Computed values

formula, symmetry, measured, method, formation energy per atom [eV per atom]
CsNaThF₆, "F4̄3m, No. 216", -, HSE06, -3.64
Mn₃Ge₂Te₆, "P3̄1c, No. 163", -, r²SCAN, -0.34
TmNi₂In₃, "Imm2, No. 44", -, r²SCAN, -0.25
Mn₂FeMoO₆, "P1, No. 1", -, r2SCAN+U, -1.90
cesium tetraiodogallate (CsGaI₄), "I4̄, No. 82", -, r2SCAN+rVV10, -1.04
TlFe3Te3, P21/m, -, r²SCAN, -0.13
Pt₃Au₂Ga₆Al₄, "R3̄m, No. 166", -, r²SCAN, -0.61
PdCrTe₂, "P3̄m1, No. 164", -, r²SCAN, -0.34
lutetium tetraboride (LuB₄), "P4/mbm, No. 127", -, r²SCAN, -0.60
Ba₂TiVO₆, "I4mm, No. 107", -, r²SCAN, -3.17
PbHg₂Cl₆, "P3̄1m, No. 162", -, r2SCAN+rVV10, -1.00
L10 CrPt, "P4/mmm, No. 123", -, r²SCAN, -0.48
lithium metaborate dihydrate (LiH₄BO₄), "C2, No. 5", LiH4BO4 (Pbca): formation enthalpy = -1627.5 kJ/mol, r2SCAN+rVV10, -1.64
LiOsWO₆, "P4̄2₁m, No. 113", -, r2SCAN+U, -1.86
orthorhombic sodium perchlorate, "Cmcm, No. 63", "formation enthalpy = -383.3 kJ/mol, or -0.6621 eV/atom (298.15 K, evaluated thermochemical table)", PBE, -0.55
CeTi₂N₄, "Cmcm, No. 63", -, PBE, -1.38